DFT results

GGA-PBEsol gives AgInSe2 [P42/m] (remark: doubtful: it relaxed to a cell whose proportions differ from the given one's by over 8%) a mean electron mass of 0.40 m_e.

GGA-PBEsol predicts that Sr5B3O9F [Cm] has a mean electron mass of 0.50 m_e.

HSE gives NaLa2TaO6 (sodium lanthanum tantalum oxide) [No. 14] a lattice constant a of 5.682 Å, a lattice constant b of 5.973 Å, a lattice constant c of 9.900 Å, a density of 6.896 g/cm³, a mean distance to the nearest neighbour of 2.097 Å and a β of the conventional cell of 124.1 °.

SevenNet-l3i5 (machine-learned potential) gives Nb4Ga2GeC [No. 164] (remark: doubtful: it relaxed to a cell whose proportions differ from the given one's by over 8%) a bulk modulus of 159 GPa.

GGA-PBEsol gives the Ti-Ir-Co compound Ti6IrCo [No. 139] ([110]–[001] shear strain: +6.75%) a mean distance to the nearest neighbour of 2.588 Å, a shortest distance from Ti to its first shell of neighbours of 2.543 Å and a longest distance from Ti to its first shell of neighbours of 3.325 Å.

HSE gives MgSnSb2O8 [No. 12] a mean distance from the Sb site to its 4 nearest neighbours of 1.883 Å.

N12 predicts that the Co-Ni compound CoNi3 [No. 187] (ε_biax = +1.5% in the (0001) plane) has a mean Fermi velocity of 2.179 10⁵ m/s, a spin polarisation near the Fermi level of -79.50 %, a largest spin moment on one atom of 1.634 μB, an energy relative to the unstrained cell of 5.190 meV/atom and a mean in-plane stress, positive in tension of 5.642 GPa. Measurements on unstrained CoNi3 (alloy, Fm-3m) find an ordered moment of 1.9 μB (for Co, neutron diffuse scattering).

r2SCAN+D3(BJ) predicts that C5H5BrClN [No. 29] has a mean electron mass of 3.51 m_e.